Computed values

crystal & space group & functional & result & measured \\
\hline
hcp Tm & P63/mmc & PBE0 & length of lattice vector a 3.550 Å; cell length c 5.715 Å & a = 3.54 Å (hexagonal) \\
rhombohedral Sb & - & revTPSS & length of lattice vector a 4.325 Å; cell length c 11.227 Å & a = 4.307, c = 11.273 Å (A7, 299 K) \\
YPtSb & F$\bar{4}$3m & revTPSS & length of lattice vector a 6.547 Å & a = 6.532 Å (powder) \\
kyawthuite (BiSbO4) & C2/c & revTPSS & length of lattice vector a 12.034 Å; lattice parameter b 4.943 Å; cell length c 5.492 Å; unit cell parameter beta 106.06 ° & b = 4.878 Å (single crystal, single-crystal XRD, on the paper's own axes) \\
hcp Dy & P6$_{3}$/mmc & r2SCAN+D4 & length of lattice vector a 3.590 Å; cell length c 5.732 Å & a = 3.57 Å (hcp, 298 K) \\
α-Cs$_{3}$Sb$_{2}$Cl$_{9}$ & P321 & revTPSS & length of lattice vector a 7.827 Å; cell length c 9.397 Å & a = 7.633, c = 9.345 Å (diffraction) \\
Cs3Sb2Br9 & P-3m1 & revTPSS & length of lattice vector a 8.079 Å; cell length c 9.846 Å & a = 7.902, c = 9.712 Å (layered vacancy-ordered perovskite, 300 K, powder XRD) \\
RbFeMo$_{2}$O$_{8}$ & P$\bar{3}$m1 & LDA & length of lattice vector a 5.492 Å; cell length c 7.082 Å & a = 5.69, c = 7.48 Å \\